Calculated properties

crystal, symmetry, observed, functional, result
KLiS2Zn, I-4m2, -, r²SCAN, calculated least direct gap 3.15 eV
TiO2 (titanium(IV) oxide), Pmmn, "TiO2 (anatase, I41/amd): smallest direct gap = 3.98 eV (experiment quoted from earlier work)", HSE06, calculated least direct gap 4.70 eV
Cl5Cs3Ge2I2, I4/mmm, -, r²SCAN+rVV10, calculated least direct gap 1.47 eV
SnCl3, C2, -, r²SCAN, calculated least direct gap 2.53 eV
CuPbS3Sc, P2_1/m, -, HSE06, calculated least direct gap 1.98 eV
SrHBr (strontium hydride bromide), P4/nmm, -, HSE06, calculated least direct gap 4.86 eV
silver(I) orthoborate-II, -, -, HSE06, calculated least direct gap 1.84 eV
KAlH2F2, P4/mbm, -, HSE06, calculated least direct gap 6.03 eV
RbSbSe2, P-1, -, r²SCAN+rVV10, calculated least direct gap 1.67 eV
rutile-type ZrO2, P42/mnm, "ZrO2 (monoclinic, P21/c): smallest direct gap = 5.3 eV (electron energy loss spectroscopy)", HSE06, calculated least direct gap 5.23 eV
Li3CuTiSe4, P-42m, -, HSE06, calculated least direct gap 2.84 eV
AgPS3, C2/m, -, HSE06+D3, calculated least direct gap 2.68 eV; density 3.88 g/cm³; energy above competing phases -8 meV/atom